DFT results

When Sr2HfZrO6 [P4mm] is calculated with DFT-r2SCAN, the formation energy is -3.66 eV/atom.
We ran MS2 on orthorhombic CuGaCl4 [Cmmm] (at 8 gigapascals) (remark: doubtful) and found that its orientationally averaged effective hole mass (harmonic average) is 2.107 mₑ.
When cubic perovskite CsCdF3 (-2.4% equibiaxial strain in (001), other strain components zero) is calculated with DFT-HSE06, the theoretical band gap is 5.47 eV.
When tetragonal GeSn5O6 [P4mm] is calculated with HSE03, the theoretical band gap is 0.54 eV.
We ran RPBE on tetragonal CaAu2Si2 [I4/mmm] (remark: doubtful: it includes the strain energy of another functional's geometry) and found that its formation energy is -0.45 eV/atom.
When hexagonal MgF2 [P63/mmc] is calculated with vdW-DF-cx, the atomic volume is 13.8 Å3/atom. When MgF2 (P42/mnm) is measured, the volume is 10.88 Å³/atom (diffraction).
We ran DFT-r2SCAN on rock-salt AlP [Fm-3m] and found that its average DOS within approximately ±0.2 eV of the Fermi level is 0.285 states/eV per atom, its average vF is 6.444 10⁵ m/s and its E − EWZ is 368.2 meV/atom.
When orthorhombic PbSi3Ge4 [Amm2] is calculated with DFT-PBE, the atomic volume is 24.4 Å3/atom.
We ran PET-OMat-S (machine-learned potential) on Cs6CdZnCl10 [I-42m] and found that its formation energy is -1.90 eV/atom.
When cinnabar-phase HgSe [P3121] is calculated with DFT-PBEsol, the calculated density is 10.10 g/cc, the mean distance to the closest neighbouring atom is 2.772 Å, the length of lattice vector a is 4.021 Å, the lattice constant c is 9.851 Å and the mean bond length between the Se site and its 6 nearest neighbours is 2.846 Å. When HgSe (tiemannite, F-43m) is measured, the density is 8.266 g/cm³.
We ran SevenNet-l3i5+D3(BJ) (machine-learned potential) on trigonal GeC [P3m1] (biaxially strained by -4.5% in the (0001) plane) and found that its atomic volume is 11.1 Å3/atom.
We ran PET-MAD-S 1.6 (machine-learned potential) on orthorhombic Li2AuAlN2 [Pmn21] and found that its frequency of the lowest Γ-point optical mode (negative values denote imaginary frequencies) is 19.57 1/cm.
When monoclinic ordered Hf0.5Zr0.5O2 [Pc] (-4.5% equibiaxial strain in (001), other strain components zero) is calculated with BLYP, the theoretical band gap is 4.09 eV.
When TaSi [Cmmm] is calculated with DFT-PBE, the average DOS within approximately ±0.2 eV of the Fermi level is 0.412 states/eV per atom and the average vF is 8.214 10⁵ m/s.
We ran DFT-PBEsol on orthorhombic ordered Ta0.25Nb0.75C [Pmmm] (+3% axial strain in the [001] direction) and found that its average DOS within approximately ±0.2 eV of the Fermi level is 0.341 states/eV per atom, its strain energy is 13.34 meV/atom and its uniaxial normal stress (compression negative) is 13.24 GPa.
When cubic AlMn [Pm-3m] is calculated with DFT-PBEsol (remark: not the ground state), the largest local spin magnetic moment μ_spin is 1.530 μ_B. In experiments on AlMn (τ, P4/mmm), the ordered moment is 1.94 μB (for Mn).
When rhombohedral Rb4PtPdF12 [R-3m] (biaxially strained by -2.4% in the (0001) plane) is calculated with DFT-PBE, the strain energy is 2.076 meV/atom and the average in-plane normal stress (+ tensile, − compressive) is -0.700 GPa.
We ran DFT-r2SCAN on Sc2GaAlO6 [Cm] (remark: doubtful: a label or description may not fit the structure that was computed) and found that its avg. 1NN shell distance (Sc site) is 2.077 Å.
We ran optB88-vdW on cubic WS3 [Pm-3m] (biaxially strained by -1.2% in the (111) plane) (remark: doubtful) and found that its frequency of the lowest Γ-point optical mode (negative values denote imaginary frequencies) is -36.74 1/cm.
When hexagonal LaGa2 [P6/mmm] (biaxially strained by -1.5% in the (0001) plane) is calculated with DFT-PBEsol, the theoretical band gap is 0.00 eV. When unstrained LaGa2 (P6/mmm) is measured, the band gap is 0 eV (a metal, no gap).
When K2PdC2 [P-3m1] (on the lattice of Rb2PdC2) is calculated with HSE06@PBE, the theoretical band gap is 2.19 eV. Measurements on K2PdC2 (P-3m1) find an optical gap of 2.55 eV (at the absorption edge's inflection point, at an unstated temperature, by diffuse reflectance, on a powder).
When tetragonal NaO [P42/mmc] is calculated with DFT (LDA), the frequency of the lowest Γ-point optical mode (negative values denote imaginary frequencies) is -791.7 1/cm.
We ran DFT-PBEsol on CuPt-ordered GaAlAs2 [R3m] (-0.75% uniaxial strain along [0001]) and found that its frequency of the lowest Γ-point optical mode (negative values denote imaginary frequencies) is 61.60 1/cm.
We ran DFT-r2SCAN on CuAu-ordered GaAlN2 [P-4m2] and found that its atomic volume is 10.9 Å3/atom.
When B4 MgSe is calculated with HSEsol, the theoretical band gap is 3.52 eV. In the lab, MgSe (zinc blende, F-43m) shows a band gap of 4.05 eV (300 K).
When B2 CoAl [Pm-3m] is calculated with WC, the average DOS within approximately ±0.2 eV of the Fermi level is 0.419 states/eV per atom, the average vF is 3.167 10⁵ m/s, the Drude plasma energy ħω_p averaged over directions is 3.953 eV and the orientationally averaged ρλ figure of merit is 17.38 10⁻¹⁶ Ω m².
We ran DFT-PBEsol on tetragonal KNa2AsO4 [I-42m] and found that its low-frequency dielectric constant is 7.3.
We ran DFT (LDA) on rhombohedral GaAlAsSb [R3m] (at 1 gigapascals) and found that its theoretical band gap is 0.55 eV.
We ran r2SCAN+rVV10 on monoclinic TaVO5 [Pm] (fixed TaNbO5 cell) and found that its theoretical lowest direct bandgap is 1.090 eV.
When NiFe [R-3m] is calculated with DFT-r2SCAN, the magnetic moment per atom is 1.74 μB per atom. As measured, Fe0.5Ni0.5 (alloy, Fm-3m) has a saturation moment per atom of 1.65 μB (magnetisation).
When SrCaAsBr [Pmm2] (on the lattice of SrCaAsI) is calculated with rev-vdW-DF2, the elastic Debye temperature θD is 102.8 K.
When trigonal ordered AlP0.5As0.5 [P3m1] (+3% uniaxial deformation along [0001], cell otherwise fixed) is calculated with RPBE, the orientationally averaged effective hole mass (harmonic average) is 0.327 mₑ, the strain energy is 8.870 meV/atom and the uniaxial normal stress (compression negative) is 4.122 GPa.